Task: estimate the LAK result for In2NP [P3m1] (-1.5% biaxial strain in the (0001) plane).
Answer: cell volume per atom 20.7 Å³/atom

Task: estimate the PBEsol+D3(BJ) result for ordered BeS0.5Se0.5 [P-4m2, No. 115] (-1.6% uniaxial strain parallel to [110]).
Answer: cell volume per atom 15.1 Å³/atom

Q: What does HSE06 hybrid DFT give for full-Heusler MnCo2Ge?
A: The lowest Γ-point phonon frequency excluding acoustic modes (imaginary reported as negative) is 205.1 cm⁻¹.

Q: What does HSE06 hybrid DFT give for HfZr2BC [C2/c]?
A: The mean density of states in a window of roughly ±0.4 eV centred on EF is 0.329 states/eV per atom, the Hill-averaged shear modulus GH is 109.2 GPa, the Hill-averaged Young's modulus is 265.7 GPa, the maximum zone-centre vibrational frequency of the computational cell is 618.8 cm⁻¹, the E_mix (ref. HfZr2C2 and HfZr2B2, both Immm) is -7.301 meV atom⁻¹ and the ν_VRH is 0.216.

Q: What does rev-vdW-DF2 give for P2S [P21/m, No. 11]?
A: The K0 is 32 GPa.

Task: estimate the DFT-LDA result for Pt2SeS [Fmmm] (remark: doubtful: it includes the strain energy of another functional's geometry).
Answer: E_mix (ref. PtS and PtSe, both P42/mmc) 24.20 meV atom⁻¹

Task: estimate the MS1 result for Sc2InAlN4 [R-3m, No. 166].
Answer: formation energy per atom -1.16 eV per atom

Q: What does DFT (PBEsol) give for dimagnesium silicide [Fm-3m, No. 225] (remark: without LO-TO splitting)?
A: The highest Γ-point phonon frequency is 281 cm⁻¹.
In experiments on it, the highest zone-centre phonon is 267 cm⁻¹ (at 300 K).

Q: What does DFT (PBEsol) give for Sr3BiBr3 [Pm-3m, No. 221]?
A: The formation energy per atom is -1.80 eV per atom.

Task: estimate the r2SCAN+rVV10 result for TaVCN [Imm2, No. 44].
Answer: mean density of states in a window of roughly ±0.2 eV centred on EF 0.706 states/eV per atom and mean carrier speed at the Fermi energy 2.449 10⁵ m/s

Q: What does BEEF-vdW give for Sn3PbSi2 [Imm2, No. 44]?
A: The mean density of states in a window of roughly ±0.2 eV centred on EF is 0.131 states/eV per atom.

Task: estimate the PET-OMat-S (machine-learned potential) result for MgGa2Se3Te [P1, No. 1].
Answer: cell volume per atom 28.2 Å³/atom

Task: estimate the HSE06 hybrid DFT result for WAl [Pm-3m, No. 221] (remark: doubtful: it includes the strain energy of another functional's geometry).
Answer: relative total energy (P4/nmm phase taken as zero) 573.1 meV atom⁻¹

Q: What does SCAN+rVV10 give for InAl3Sb2As2 [Cm] (remark: doubtful: the gap is so narrow that the bands may be inverted)?
A: The mh* (harmonic average over directions) is 0.157 m0.

Task: estimate the r2SCAN+D3(BJ) result for ZrSnPtTe6 [Cm, No. 8].
Answer: cell volume per atom 29.7 Å³/atom

Task: estimate the MACE-MPA-0+D3(BJ) (machine-learned potential) result for CsRbGeBr4 [I4mm, No. 107] (biaxial ε∥ = -1%, (110) plane).
Answer: E_strain 0.690 meV atom⁻¹ and mean in-plane stress σ∥ (positive = tensile) -0.296 GPa